Simulation summary

With GGA-PBEsol, we obtain for CdGa2S4 (Fd-3m) an electron effective mass of 0.11 m_e. When CdGa2S4 (I-4) is measured, the electron mass is 0.21 m_e (single crystal, along c, 10 K, analysis of measured exciton spectra).

Calculations on Mg6S2Se3Te (P3m1, trigonal) with PET-OMAD-S+D3(BJ) (machine-learned potential) yield a stiffness matrix element C44 of 10.93 GPa, an isotropic Poisson ratio (VRH) of 0.384, an isotropic aggregate V_P of 4.570 km s⁻¹, a speed of sound (shear waves, polycrystal) of 1.982 km s⁻¹ and a Θ_D (elastic) of 227.6 K.

Calculations on HfSi2Ge3 (P3m1) with PET-OMat-S (machine-learned potential) yield a formation energy of 0.22 eV/atom.

Calculations on Zr2N2O (Cc, monoclinic) with MACE-MPA-0 (machine-learned potential) yield a formation energy of -2.08 eV/atom.